{"formula": "CdAl2SnO6", "sg": "P-3m1", "case": "+1.5% biaxial strain in the (0001) plane", "xc": "r²SCAN+D3(BJ)", "min. optical phonon freq. at Γ (imag. as negative) [cm⁻¹]": 69.55}
{"formula": "Al₃SbAs₂", "sg": "Imm2", "xc": "DFT (PBEsol)", "min. optical phonon freq. at Γ (imag. as negative) [cm⁻¹]": 71.63}
{"formula": "zirconium disulfide (ZrS₂)", "case": "ultrathin sheet", "xc": "PET-OMAD-S (machine-learned potential)", "min. optical phonon freq. at Γ (imag. as negative) [cm⁻¹]": 149.9}
{"formula": "HfSc3N4", "sg": "Pm-3m", "xc": "r2SCAN meta-GGA", "min. optical phonon freq. at Γ (imag. as negative) [cm⁻¹]": 198.4}
{"formula": "15R-SiC", "sg": "R3m", "case": "+0.5% biaxial strain in the (0001) plane", "experiment": "SiC (15-layer polytype, R3m): size of the birefringence 0.0474 (doped, at 584 nm, interference fringes in a prism); unstrained SiC (15R, R3m): electronic permittivity 6.52 (in the basal plane, 300 K), refractive index 2.69 (at 589.5 nm, along c, 300 K)", "xc": "DFT (PBEsol)", "min. optical phonon freq. at Γ (imag. as negative) [cm⁻¹]": 161.5, "one-third of the trace of the high-frequency dielectric tensor": 7.207, "orientationally averaged refractive index in the long-wavelength limit": 2.685, "birefringence (n_e − n_o)": 0.043}
{"formula": "Sr₂SbH", "sg": "P4/mmm", "xc": "SevenNet-l3i5 (machine-learned potential)", "min. optical phonon freq. at Γ (imag. as negative) [cm⁻¹]": 45.05}
{"formula": "Ag₂BeSiO₄", "sg": "Pc", "xc": "MACE-MPA-0 (machine-learned potential)", "min. optical phonon freq. at Γ (imag. as negative) [cm⁻¹]": 51.84}
{"formula": "defect chalcopyrite zinc indium selenide", "experiment": "ZnIn2Se4 (I-4): electronic permittivity 6.84 (film, nanostructure, transmittance and reflectance)", "xc": "r2SCAN meta-GGA", "min. optical phonon freq. at Γ (imag. as negative) [cm⁻¹]": 67.45, "one-third of the trace of the high-frequency dielectric tensor": 6.757, "orientationally averaged refractive index in the long-wavelength limit": 2.599}